Computed values

Within DFT (LDA), TiZrHfSiO$_8$ (space group P2) is found to have a V/N of 11.6 Å³ per atom.
Within SevenNet-l3i5 (machine-learned potential), ZnGe$_2$O$_5$ (space group Cmcm) is found to have a formation enthalpy of -1.50 eV/atom.
Ni$_2$PtAl$_9$ (space group P4/mmm) was studied in PET-OMat-S (machine-learned potential), where its frequency of the lowest Γ-point optical mode (negative values denote imaginary frequencies) equals 38.32 1/cm.
Within DFT-PBEsol, Sr$_2$BN$_2$Br (space group R-3m) is found to have a formation enthalpy of -1.49 eV/atom.
GaB$_3$N$_2$As$_2$ (space group Pmm2) (at p = 8 GPa) was studied in HSEsol, where its calculated direct gap E$_g$,dir equals 1.250 eV.
Within DFT (LDA), BiInCu$_3$Ni$_3$ (space group Pm) ((001) plane strained biaxially by -0.5%) is found to have a V/N of 13.3 Å³ per atom.
Ba3NiTa2O9 (space group P-3m1) was studied in WC, where its maximum atom-resolved spin moment equals 1.601 μ_B.
Within DFT-PBE, Al$_2$RuLa$_3$O$_9$ (space group P4/mmm) is found to have a mass per unit volume of 6.833 g/cm^3, an average distance from each atom to its closest neighbor of 2.073 angstrom, an a of 3.876 angstrom, a lattice parameter c of 11.58 angstrom and an average nearest-neighbor distance at the 6-coordinate Ru site of 1.973 angstrom.
delta-Al$_3$Ni$_2$ (space group P-3m1) was studied in DFT-PBE, where its c-axis resistivity–mean free path product equals 18.16 10⁻¹⁶ Ω m².
Sb$_2$Ga$_3$As$_5$ (space group Cm) was studied in MACE-MPA-0 (machine-learned potential) (remark: doubtful: the cells may differ in a second way, such as a distortion that only some of them made, so their differences needn't come from the stated change), where its formation enthalpy equals -0.14 eV/atom.
bismuth tellurochloride (space group P6$_3$mc) (uniaxial strain ∥ [0001]: -0.75%) was studied in r2SCAN+SOC, where its calculated direct gap E$_g$,dir equals 0.734 eV. In the lab, unstrained BiTeCl (polar hexagonal layered, P63mc) shows a band gap of 0.7 eV (optical spectroscopy).
NiCoFe$_2$B$_4$ (space group Pm) (shear strain of +3.6% between the [001] and [010] directions) was studied in DFT-PBEsol, where its average distance from each atom to its closest neighbor equals 1.934 angstrom, its shortest B nearest-neighbour distance equals 1.774 angstrom and its maximum first-shell B–neighbour separation r$_{max}$ equals 1.843 angstrom.
Hf$_2$LaKO$_6$ (space group Fm-3m) was studied in DFT-PBE, where its formation enthalpy equals -3.22 eV/atom.
rhombohedral germanium selenide was studied in DFT-PBE, where its G$_{Hill}$ equals 25.22 GPa, its Young's modulus (Voigt–Reuss–Hill average) equals 61.49 GPa, its elastic tensor component C$_{11}$ equals 98.29 GPa, its elastic tensor component C$_{12}$ equals 23.95 GPa and its elastic tensor component C$_{13}$ equals 21.68 GPa.
Within SevenNet-0 (machine-learned potential), ZrGeSi$_2$O$_8$ (space group C2/m) is found to have a V/N of 9.6 Å³ per atom.
InGaO$_3$ (space group R3m) was studied in RPBE (remark: doubtful: it relaxed to a cell whose proportions differ from the given one's by over 8%), where its formation enthalpy equals -1.27 eV/atom.